Computed values

Crystal & Symmetry & lab value & Theory & Highest mode slope [cm-1/GPa] & Highest mode Gruneisen parameter & Least Gruneisen parameter of modes from 50 cm-1 & Bulk modulus [GPa] \\
\hline
CaY2S4 & Pnma & - & r²SCAN & 5.2 & 1.01 & -0.9 & 66 \\
FeO₆Sb₂ & No. 136 & - & r2SCAN+U & 6.3 & 1.59 & -5.7 & 194 \\
β-B₃Si & - & - & r²SCAN & 7.5 & 1.14 & -0.84 & 163 \\
Ca₂Sb & No. 139 & - & r2SCAN+rVV10 & 5.0 & 0.84 & 0.7 & 39 \\
pyrochlore Nd₂O₇Sn₂ & - & bulk modulus = 199.2 GPa (powder, ultrasonic resonance) & r²SCAN & 5.6 & 1.43 & 0.7 & 181 \\
willemite-type GeO₄Zn₂ & - & bulk modulus = 117.8 GPa (powder, 295 K, synchrotron X-ray diffraction in a diamond anvil cell) & r²SCAN & 6.7 & 1.03 & -4.6 & 122 \\
AsTa & No. 109 & - & r²SCAN & 1.8 & 1.32 & 1.3 & 186 \\
ilmenite-type GeMgO₃ & No. 148 & bulk modulus = 195 GPa (ilmenite, powder, isothermal, diamond anvil cell XRD) & r²SCAN & 4.4 & 1.15 & 0.74 & 186 \\
InPdY & No. 189 & - & r²SCAN & 3.3 & 1.84 & 1.2 & 95 \\
BaZnO2 & P3121 & - & r²SCAN & 8.8 & 1.30 & -0.1 & 93 \\
EuGe₃Pt & No. 107 & - & r²SCAN & 4.5 & 1.81 & 0.9 & 95 \\
Cr₂MnSe₄ & No. 12 & - & r²SCAN & 3.1 & 0.68 & 0.3 & 61 \\
molybdenite (MoS₂) & No. 194 & bulk modulus = 53.4 GPa (powder, energy-dispersive synchrotron XRD in a diamond anvil cell) & r2SCAN+rVV10 & 3.8 & 0.28 & 0.13 & 35 \\
O₈SnSr₆ & No. 225 & - & r²SCAN & 3.6 & 0.66 & 0.3 & 92 \\
FeNiO₅P & No. 62 & - & r2SCAN+U & 4.2 & 0.57 & -4.5 & 151 \\
CuAu-type NiPt & - & - & r²SCAN & 2.7 & 2.68 & 2.64 & 232 \\
G-phase Ge₇Hf₆Ni₁₆ & - & - & r²SCAN & 3.3 & 2.06 & 1.45 & 198 \\
Gd₆NiTe₂ & No. 189 & - & r2SCAN+rVV10 & 5.3 & 2.20 & 0.9 & 60 \\
Al₃Cs₂F₁₂Li & No. 166 & - & r²SCAN & 7.4 & 0.59 & -0.07 & 56 \\
BaLa2O4 & Pnma & - & r²SCAN & 4.4 & 0.67 & -0.6 & 82 \\
PbSe₂ & No. 205 & - & r2SCAN+rVV10 & 2.3 & 0.37 & 0.34 & 43 \\
BiSbO3 & Pnnm & - & r2SCAN+rVV10 & 5.5 & 0.21 & -0.3 & 31 \\
Co₂Ge₂Pr & No. 139 & - & r²SCAN & 3.9 & 1.57 & 1.3 & 110 \\
rock-salt LaAs & Fm-3m & bulk modulus = 92 GPa & r2SCAN+rVV10 & 3.5 & 2.00 & 2.0 & 72 \\